Simulation summary

r²SCAN+rVV10 gives rhombohedral ZrSrO3 [R3m, No. 160] an energy of formation of -3.60 eV per atom. When ZrSrO3 (orthorhombic perovskite, Pnma) is measured, the formation enthalpy is -1768 kJ/mol (powder, 298.15 K, emf third-law analysis combined with binary oxide data).

r²SCAN gives monoclinic Cs2SiSe4 [C2/m, No. 12] a bulk modulus of 13 GPa.

r²SCAN+rVV10 gives trigonal BiK3As6Se12 [P-3, No. 147] an energy of formation of -0.50 eV per atom.

HSE06 predicts that α-ZnK2Br4 has a computed least direct gap of 4.96 eV.

r²SCAN gives rhombohedral Cu3TbTe3 [R-3, No. 148] (remark: 4f moments left out) a net moment of 0.00 μB per atom.

r²SCAN predicts that hexagonal AlCuY [P-62m, No. 189] has a spin polarisation of the current, negative for the minority spin of 0.00 %, a lowest plasma frequency of any direction of 3.51 eV, a highest plasma frequency of any direction of 4.39 eV, a resistivity times mean free path of 14.9 10⁻¹⁶ Ω m², a resistivity times mean free path, along the best axis of 11.7 10⁻¹⁶ Ω m² and a resistivity times mean free path, along the worst axis of 17.3 10⁻¹⁶ Ω m².

HSE06 gives triclinic TlAl7Si16O48 [P1, No. 1] a computed band gap of 5.05 eV.

r²SCAN+rVV10 gives orthorhombic SiS [Cmc2_1, No. 36] a binding energy of a hydrogen-like donor of 96.7 meV, an orbital radius of a hydrogen-like donor of 8.4 Å and a static permittivity that screens a point charge of 9.0.